{"compound": "ordered GaTe₀.₂₅Se₀.₇₅", "space_group": "P3m1, #156", "system": "under biaxial strain of +2.4% in the (0001) plane", "method": "revPBE+D3(BJ)", "remark": "doubtful: the gap is so narrow that the bands may be crossed or inverted", "theoretical band gap [eV]": 0.1}
{"compound": "NaCuS", "space_group": "P4/nmm, #129", "method": "HSE06", "theoretical band gap [eV]": 1.7}
{"compound": "HfSn₃O₈", "space_group": "Pmmm, #47", "system": "under biaxial strain of +4.5% in the (010) plane", "method": "HSE06@PBE", "theoretical band gap [eV]": 2.6}
{"compound": "GaSbSe₂Te", "system": "nanosheet", "method": "LDA", "remark": "doubtful: the gap is so narrow that the bands may be crossed or inverted", "theoretical band gap [eV]": 0.0}
{"compound": "tin carbide", "space_group": "P6₃mc, #186", "method": "PBEsol", "theoretical band gap [eV]": 0.9}
{"compound": "Zn2SSe", "space_group": "P3m1", "system": "at 2 GPa", "method": "GW (G₀W₀@PBE)", "theoretical band gap [eV]": 2.6}
{"compound": "Ba₂ZrMoO₆", "space_group": "Fm3̄m, #225", "system": "-1.2% [111] uniaxial strain", "method": "LDA", "theoretical band gap [eV]": 0.0}
{"compound": "CaTl₂Si₂", "space_group": "P4mm, #99", "system": "ε_biax = +1% in the (110) plane, all other strains zero", "method": "PBE", "theoretical band gap [eV]": 0.0}
{"compound": "ordered NiGe₀.₂₅Si₀.₇₅", "space_group": "Pm, #6", "system": "under biaxial strain of -2.4% in the (001) plane", "method": "PBEsol", "theoretical band gap [eV]": 0.0}
{"compound": "GeNBr", "system": "nanosheet, in the TiNBr lattice", "method": "HSE06", "theoretical band gap [eV]": 2.4}
{"compound": "RuCo₂PtSi₈", "space_group": "Pmmm, #47", "system": "under an applied pressure of 12 GPa", "method": "r²SCAN", "theoretical band gap [eV]": 0.0}
{"compound": "zirconium orthosilicate", "space_group": "F4̄3m, #216", "method": "GW (G₀W₀@PBE)", "theoretical band gap [eV]": 6.8, "measured": "ZrSiO4 (phase not stated): band gap = 6.5 eV"}
{"compound": "4H-Au", "space_group": "P63/mmc", "system": "-0.75% uniaxial strain along [0001]", "method": "RPBE", "theoretical band gap [eV]": 0.0, "measured": "unstrained Au (Fm-3m): band gap = 0 eV (a metal, no gap)"}
{"compound": "B2 CuZr", "method": "LDA (VWN)", "theoretical band gap [eV]": 0.0}
{"compound": "InGa₂AlO₆", "space_group": "R3, #146", "method": "PBE+D3", "theoretical band gap [eV]": 2.4}
{"compound": "ordered Zr₀.₂₅Hf₀.₇₅O₂", "space_group": "P2/m, #10", "method": "PBE", "theoretical band gap [eV]": 3.8}
{"compound": "Sc3In2AlN6", "space_group": "P3m1", "system": "+1.5% biaxial strain in the (0001) plane", "method": "GW (G₀W₀@PBE)", "theoretical band gap [eV]": 1.8}
{"compound": "Ge₃Si₁₁", "space_group": "R3m, #160", "system": "-1% [0001] uniaxial strain", "method": "PBE0", "theoretical band gap [eV]": 1.6}
{"compound": "ZrSnSSe₃", "system": "nanosheet, uniaxially strained by +3.6% along a shortest lattice vector, transverse dimensions unchanged", "method": "LDA", "theoretical band gap [eV]": 0.0}
{"compound": "barium aluminum tantalate", "space_group": "Fm3̄m, #225", "method": "GW (G₀W₀@PBE)", "theoretical band gap [eV]": 5.2}
{"compound": "cubic BaZrO3", "space_group": "Pm-3m", "system": "+2.4% biaxial strain in the (110) plane, other dimensions held", "method": "GW (G₀W₀@PBE)", "theoretical band gap [eV]": 4.3, "measured": "unstrained BaZrO3 (cubic perovskite, Pm-3m): band gap = 4.74 eV (UV-visible transmittance)"}
{"compound": "TiH2Br2", "space_group": "Cmmm", "method": "LDA", "remark": "doubtful: the gap is so narrow that the bands may be crossed or inverted", "theoretical band gap [eV]": 0.1}
{"compound": "WAlN2", "space_group": "P3m1", "system": "+2.4% biaxial strain in the (0001) plane, other dimensions held", "method": "AM05", "theoretical band gap [eV]": 0.0}
{"compound": "CuFeSeTe", "space_group": "Pmm2, #25", "system": "under biaxial strain of -0.8% in the (001) plane", "method": "LDA", "theoretical band gap [eV]": 0.0}
{"compound": "Zr₅SiN₈", "space_group": "I4̄, #82", "method": "HSE06@PBE", "theoretical band gap [eV]": 2.5}
{"compound": "ordered Si₀.₅Ge₀.₅", "space_group": "P3m1, #156", "system": "-1.5% [11̄00] uniaxial strain", "method": "RPBE", "theoretical band gap [eV]": 0.4, "measured": "Si0.5Ge0.5 (alloy, amorphous): optical gap = 1.45 eV (film, hydrogenated a-Si,Ge:H, about 50 at.% Ge, glow discharge, Tauc plot)"}
{"compound": "Ti₂Pt₂SiGe", "space_group": "P4̄m2, #115", "system": "-2.4% [100] uniaxial strain", "method": "HSE06", "theoretical band gap [eV]": 1.5}
{"compound": "ordered In₀.₂Al₀.₈P", "space_group": "R3m, #160", "system": "uniaxial ε_[0001] = -3%, ε⊥ = 0", "method": "PBE", "theoretical band gap [eV]": 1.2}
{"compound": "Nb₂MoVO₈", "space_group": "Pm, #6", "method": "PBE", "theoretical band gap [eV]": 0.0}
{"compound": "In₃GaAl₂Sb₆", "space_group": "P3m1, #156", "method": "PBEsol", "theoretical band gap [eV]": 0.0}
{"compound": "ZrGe₃O₈", "space_group": "P4̄m2, #115", "method": "PBEsol", "theoretical band gap [eV]": 1.9}
{"compound": "Bi₂FeAlO₆", "space_group": "R3, #146", "method": "B3LYP", "theoretical band gap [eV]": 3.3}